Computed values

With DFT-r2SCAN, we obtain for MnRe3Ga4Si4 (space group I4mm) (-1.5% uniaxial strain along [110]) (remark: without LO-TO splitting) a highest phonon wavenumber at q = 0 (without LO–TO splitting) of 452 cm-1.
Calculations on MnCo (space group Pmma) (at 8 GPa) with PET-OMAD-S (machine-learned potential) (remark: without LO-TO splitting) yield a highest phonon wavenumber at q = 0 (without LO–TO splitting) of 326 cm-1.
Calculations on In2Al2N3Sb (space group Pm) (+3% biaxial strain in the (100) plane) with DFT-HSE06 yield a mean density of states in a window of roughly ±0.2 eV centred on E_F of 0.081 states/eV per atom, an E(ε) − E(0) of 19.36 meV atom⁻¹ and an average in-plane stress (σ_xx + σ_yy)/2 (tensile > 0) of 6.008 GPa.
With DFT-r2SCAN, we obtain for In₅P₄As (space group Imm2) a theoretical band-gap energy of 0.79 eV.
With DFT-HSE06, we obtain for GeTiO3 (space group R-3) (remark: doubtful: it relaxed to a cell whose proportions differ from the given one's by over 8%) an average volume per atom of 15.7 Å³ per atom.
With DFT-r2SCAN, we obtain for Sr2MgSb2 (space group Cmc21) an average volume per atom of 34.3 Å³ per atom.
Calculations on InSbS4 (space group P2/m) (-1% uniaxial strain along [010]) with r2SCAN0 yield a theoretical E_g^dir of 2.477 eV.
Calculations on Li2O (space group Fm-3m) (+4.5% uniaxial strain along [001]) with BEEF-vdW (remark: without LO-TO splitting) yield a highest phonon wavenumber at q = 0 (without LO–TO splitting) of 528 cm-1. As measured, unstrained Li2O (antifluorite, Fm-3m) has a highest zone-centre phonon of 520 cm⁻¹ (powder, Raman spectroscopy).
With DFT-r2SCAN, we obtain for Bi₂STeSe (space group P2/m) (remark: doubtful: it includes the strain energy of another functional's geometry) a formation energy of -0.38 eV/atom.
With PET-OMAD-S (machine-learned potential), we obtain for orthorhombic FeS₂ (at 8 GPa) an average volume per atom of 12.4 Å³ per atom. Experiment gives FeS2 (Pnnm) at ambient pressure a volume of 13.61 Å³/atom (diffraction).
Calculations on CsNaAg₂Se₂ (space group P-3m1) with DFT-HSE06 yield a formation energy of -0.76 eV/atom.
With r2SCAN+SOC, we obtain for MnNi₅ (space group Cmmm) a net spin moment of 1.16 μB per atom.
Calculations on MgTi₂Zn (space group P4mm) with DFT-PBEsol yield an orientationally averaged ρλ figure of merit of 11.75 10⁻¹⁶ Ω m², a product of resistivity and electron mean free path in the ab plane of 11.03 10⁻¹⁶ Ω m², a Voigt-Reuss-Hill Poisson ratio ν_VRH of 0.318, a longitudinal acoustic velocity (polycrystalline average) of 5.240 km/s, a transverse sound velocity v_t of the polycrystalline aggregate of 2.706 km/s and a Debye characteristic temperature from elastic data of 351.9 K.
Calculations on InAl₂SeS₂ (space group C2/m) with HSE06+D3(BJ) yield a K_0 of 32 GPa.
With MACE-MPA-0 (machine-learned potential), we obtain for La₂InGaO₆ (space group R-3) (remark: doubtful: the cell and its end members may not have kept one structure) an enthalpy of mixing ΔH_mix from the R-3c end members LaGaO₃ and LaInO₃ of 9.289 meV atom⁻¹.
Calculations on AgHf2Ti (space group P4/mmm) with DFT-HSE06 (remark: without LO-TO splitting) yield a highest phonon wavenumber at q = 0 (without LO–TO splitting) of 237 cm-1.
Calculations on CsIF₆ (space group R-3) with DFT-PBEsol (remark: doubtful) yield a directional harmonic mean hole mass ⟨1/m_h*⟩⁻¹ of 3.970 m0.
Calculations on Hf₂NbCN (space group R3m) with PET-MAD-S 1.6 (machine-learned potential) yield an elastic stiffness c44 of 79.77 GPa, a Voigt-Reuss-Hill Poisson ratio ν_VRH of 0.287, a longitudinal acoustic velocity (polycrystalline average) of 5.282 km/s, a transverse sound velocity v_t of the polycrystalline aggregate of 2.889 km/s and a Debye characteristic temperature from elastic data of 401.1 K.
Calculations on B2 InLa with DFT-HSE06 yield an average volume per atom of 30.9 Å³ per atom.
Calculations on GaAl₂BAs₄ (space group R3m) with PET-OMat-S (machine-learned potential) yield an elastic stiffness c44 of 38.68 GPa, a Voigt-Reuss-Hill Poisson ratio ν_VRH of 0.251, a H_V (empirical estimate) of 6.453 GPa, a longitudinal acoustic velocity (polycrystalline average) of 5.502 km/s, a transverse sound velocity v_t of the polycrystalline aggregate of 3.172 km/s and a Debye characteristic temperature from elastic data of 378.8 K.
With DD-r2SCANH, we obtain for AtBr₃ (space group Cmc2₁) (on the lattice of AtCl3) a theoretical band-gap energy of 1.44 eV.
Calculations on BaMgAg₂V₂O₈ (space group P-3) (+2.25% uniaxial strain along [1-100]) with DFT-r2SCAN (remark: without LO-TO splitting) yield a highest phonon wavenumber at q = 0 (without LO–TO splitting) of 877 cm-1.
Calculations on chalcopyrite CuAlS₂ (space group I-42d) (+3% biaxial strain in the (110) plane, other dimensions held) with DFT-HSE06 yield a theoretical E_g^dir of 2.856 eV, an E(ε) − E(0) of 18.67 meV atom⁻¹ and an average in-plane stress (σ_xx + σ_yy)/2 (tensile > 0) of 5.003 GPa. Experimentally, unstrained CuAlS2 (chalcopyrite, I-42d) has a band gap of 3.5 eV (298 K).
Calculations on W₂Se₃Te (space group P3m1) (-3% biaxial strain in the (0001) plane) with DFT (LDA) yield an average volume per atom of 19.8 Å³ per atom.
With PBEsol+D3(BJ), we obtain for Al₂C (space group P6₃/mmc) a formation energy of 0.01 eV/atom.
With optB88-vdW, we obtain for HfZr₂Rh₆Ga₃ (space group Immm) (at 5 GPa) a mean density of states in a window of roughly ±0.4 eV centred on E_F of 0.304 states/eV per atom.
Calculations on NaLiGa₂Te₄ (space group I-4) with DFT-PBEsol yield an average volume per atom of 31.6 Å³ per atom.
With rMGGAC, we obtain for Ga₄AlP₃As₂ (space group R3m) a directional harmonic mean hole mass ⟨1/m_h*⟩⁻¹ of 0.265 m0.
With rev-vdW-DF2, we obtain for BaO (space group P6₃mc) (on the lattice of PbO) a theoretical E_g^dir of 2.470 eV. As measured, unstrained BaO (NaCl type, Fm-3m) has a smallest direct gap of 3.98 eV (single crystal, 2 K, direct gap at X point).
With DFT-HSE06, we obtain for Mo5PtAl2 (space group P-4m2) (remark: doubtful: it includes the strain energy of another functional's geometry) a formation energy of -0.19 eV/atom.
Calculations on MgY₂Cu (space group P4/mmm) with DFT-r2SCAN yield a formation energy of -0.17 eV/atom.
With DFT-HSE06, we obtain for Au₃TaSe₄ (space group P-43m) a theoretical E_g^dir of 1.908 eV.